Calculated properties

## TaNbVC2 (R3m), +2.25% uniaxial strain along [0001]
r²SCAN results
volume: 12.1 Å3/atom

## TaSbO5 (I4mm, No. 107)
optB88-vdW results
volume: 19.2 Å3/atom

## fcc iron
GGA-PBEsol results
remark: not the ground state; doubtful
volume: 9.9 Å3/atom
observed: volume = 11.89 Å³/atom (diffraction)

## wurtzite GaSb (P63mc)
LDA results
volume: 27.7 Å3/atom

## TaMoIn6 (P4/mmm, No. 123), (100) biaxial strain, ε = +0.5%
SevenNet-l3i5 (machine-learned potential) results
volume: 20.7 Å3/atom

## molybdenum mononitride (P63/mmc, No. 194), (10-10) biaxial strain, ε = -1.6%
PET-OMat-S (machine-learned potential) results
volume: 9.9 Å3/atom
observed: unstrained MoN (P63mc): volume = 10.01 Å³/atom (diffraction)

## ordered In0.5Ga0.5N (R3m, No. 160)
GFN1-xTB (tight binding) results
volume: 14.9 Å3/atom

## Ti3NbC4 (R-3m, No. 166)
MACE-MPA-0 (machine-learned potential) results
volume: 10.5 Å3/atom